| compound | symmetry | case | theory | remark | result | observed |
|---|---|---|---|---|---|---|
| Ir2S3 (iridium(III) sulfide) | No. 60 | - | revTPSS | - | heat of formation -0.28 eV per atom | formation enthalpy = -234 kJ/mol |
| α-ZrSi | Pnma | on the r2SCAN structure | RPA | - | crystal cohesive energy 6.13 eV per atom | - |
| laurite (ruthenium disulfide) | - | - | LAK | - | cell volume per atom 15.7 Å³/atom | volume = 14.72 Å³/atom (diffraction) |
| Cr3Ir | No. 223 | - | optB88-vdW | in its own antiferromagnetic order | total magnetic moment per atom 0.00 μB per atom | - |
| MnP-type platinum monogermanide | No. 62 | - | BLYP | - | a-axis lattice constant 5.996 Å; unit cell dimension b 3.828 Å; unit-cell edge length c 6.346 Å | a = 5.732, b = 3.701, c = 6.088 Å (diffraction, on the paper's own axes) |
| SrAuSi3 | No. 107 | - | AM05 | - | cell volume per atom 18.9 Å³/atom | - |
| ZnSO4·7H2O | P212121 | - | r2SCAN+rVV10 | - | heat of formation -1.20 eV per atom | formation enthalpy = -3077 kJ/mol for ZnSO4(H2O)7 (orthorhombic) |
| rhombohedral cesium germanium chloride | - | - | r2SCANh | - | computed lowest direct bandgap 3.01 eV | - |
| apatite calcium fluoride phosphate | - | - | vdW-DF2 | - | cell volume per atom 13.1 Å³/atom | volume = 12.47 Å³/atom (diffraction) |
| Ba2NiWO6 (barium nickel tungstate) | No. 225 | - | DFT-r2SCAN | in its own antiferromagnetic order | total magnetic moment per atom 0.00 μB per atom | - |
| Ba2YbTaO6 | No. 225 | - | RPBE | - | spin moment per Yb atom 0.83 Bohr magnetons | - |
| ceria (CeO2) | No. 225 | - | DFT-HSE06 | - | heat of formation -3.47 eV per atom | formation enthalpy = -1088.7 kJ/mol, or -3.7612 eV/atom (cerianite, 298.15 K) |
| Ba4Ag3Ge20 | No. 223 | - | revPBE+D3 | - | cell volume per atom 23.5 Å³/atom | volume = 23.59 Å³/atom (diffraction) |
| PbBi2S4 | Pnma | - | OFR2 | - | second-order elastic constant C33 85.4 GPa; second-order elastic constant C44 38.4 GPa; second-order elastic constant C66 24.6 GPa | - |
| monticellite (calcium magnesium orthosilicate) | - | - | PBE0 | - | cell volume per atom 12.2 Å³/atom | volume = 12.20 Å³/atom (diffraction) |
| tetragonal diiron boride | - | - | vdW-DF3-opt2 | - | cell volume per atom 8.8 Å³/atom | volume = 9.24 Å³/atom (diffraction) |
| BN (boron nitride) | No. 216 | - | DFT-r2SCAN | - | isotropic shear modulus 403 GPa; isotropic modulus of elasticity E 901 GPa; Poisson's ratio of a randomly oriented polycrystal 0.117; second-order elastic constant C11 824 GPa; second-order elastic constant C12 176 GPa; second-order elastic constant C13 176 GPa | shear modulus = 409 GPa (cubic), Young's modulus = 860 GPa (cubic), Poisson's ratio = 0.12 (cubic, polycrystal, 298 K), C11 = 820 GPa (cubic, 298 K), C12 = 190 GPa |
| beta-Ag2Te | P21/c | - | PBE0 | - | cell volume per atom 23.3 Å³/atom | volume = 22.61 Å³/atom (diffraction) |
| LaCuOTe | P4/nmm | - | LAK | - | cell volume per atom 21.5 Å³/atom | - |
| IrGe | Pnma | - | DFT-HSE06 | - | cell volume per atom 15.4 Å³/atom | volume = 15.37 Å³/atom (diffraction) |
| Re2C | No. 194 | - | DFT-PBEsol | - | isotropic shear modulus 283 GPa; isotropic modulus of elasticity E 697 GPa; Poisson's ratio of a randomly oriented polycrystal 0.230; second-order elastic constant C11 772 GPa; second-order elastic constant C12 241 GPa; second-order elastic constant C13 218 GPa | - |
| rock-salt dysprosium arsenide | - | - | RPBE | - | a-axis lattice constant 5.872 Å | a = 5.78 Å (NaCl type) |
| SrHI3O9 | No. 14 | - | DFT-HSE06 | - | computed energy band gap 4.73 eV | - |
| Ag2PdO2 | No. 71 | structure relaxed at the r²SCAN level | G0W0@r2SCAN | - | computed lowest direct bandgap 1.74 eV | - |
| zinc-blende GaSb | F-43m | - | r2SCAN0 | - | frequency of the q = 0 transverse optical mode 233 1/cm | zone-centre TO phonon = 223.6 cm⁻¹ (cubic, 298 K, Raman scattering) |
| TbVO4 | I41/amd | - | DFT-PBEsol | 4f levels left out | computed energy band gap 2.94 eV | - |
| Fe2Ge3 | No. 116 | - | BLYP | - | heat of formation 0.07 eV per atom | - |
| BiMn2O5 | Pbam | - | HSE06+D3 | - | optical permittivity ε_opt 6.19 | - |
| Sb2O5 (antimony pentoxide) | No. 15 | - | HSE06+D3 | - | heat of formation -1.33 eV per atom | formation enthalpy = -971.9 kJ/mol (298 K, Barin thermochemical tables) |
| NbFeSb (niobium iron antimonide) | No. 216 | - | B3LYP | - | computed energy band gap 1.65 eV | band gap = 0.41 eV (room-temperature FTIR reflectance) |
| alpha-beryllium sulfate | - | - | r2SCAN0 | - | a-axis lattice constant 4.493 Å; unit-cell edge length c 6.877 Å | a = 4.49, c = 6.9 Å (diffraction) |
| Cs3As (cesium arsenide) | No. 185 | - | DFT-HSE06 | - | cell volume per atom 48.9 Å³/atom | volume = 46.77 Å³/atom (293 K, diffraction) |